VSn4Te10 (space group P-3m1), -3% uniaxial strain along [11-20]; r2SCAN+D3(BJ) (remark: doubtful: it relaxed to a cell whose proportions differ from the given one's by over 8%); net magnetization 0.1 μB per atom
LiFeC2O6 (space group R-3); AM05 (remark: not the ground state); highest spin moment of any atom 4.021 μB
HgGa4As4S (space group R3m); PET-OMat-S (machine-learned potential); isotropic shear modulus μ (Hill approximation) 32.73 GPa; E_VRH 82.25 GPa; elastic constant C11 102.3 GPa; elastic constant C12 32.10 GPa; elastic constant C13 29.33 GPa; elastic constant C33 121.8 GPa
Ag5Ni3 (space group P2/m); N12; near-Fermi-level density of states (DOS, window half-width ≈ 0.2 eV) 0.706 states/eV per atom
Mg2GeSe4 (space group Fd-3m); PBEsol (remark: without LO-TO splitting); highest Γ-point phonon frequency 308 cm⁻¹
NiSc2S4 (space group Fd-3m); PET-OMat-S (machine-learned potential) (remark: not the ground state); compression modulus 66 GPa
Ni2Fe (space group P2/m); PBEsol; net magnetization 1.3 μB per atom; vs lab value: Ni2Fe (alloy, Fm-3m): saturation moment per atom 1.444 μB (2 K, SQUID)
NbMo4Co (space group F-43m), on the lattice of NbFe4Co; PET-OMat-S (machine-learned potential); longitudinal sound speed in the polycrystalline material 7.862 km s⁻¹; isotropic aggregate VS 3.155 km s⁻¹; θD from elastic constants 461.1 K
Lu3Si7 (space group Cmmm); MACE-MPA-0 (machine-learned potential) (remark: without LO-TO splitting); highest Γ-point phonon frequency 406 cm⁻¹
S (space group P3221), +4.5% biaxial strain in the (11-20) plane, other dimensions held; HSE06+D3; computed direct band gap 3.128 eV; orientationally averaged effective hole mass (harmonic average) 1.477 m_e; strain energy per atom 22.54 meV atom⁻¹; direction-averaged in-plane stress σip (positive for tension) 2.857 GPa
Mo3Ru2Cu3 (space group R32); HISS; volume per atom 14 Å^3/atom
SnTeS4 (space group P-1), +1% biaxial strain in the (100) plane; rev-vdW-DF2; CBM effective mass 0.56 m_e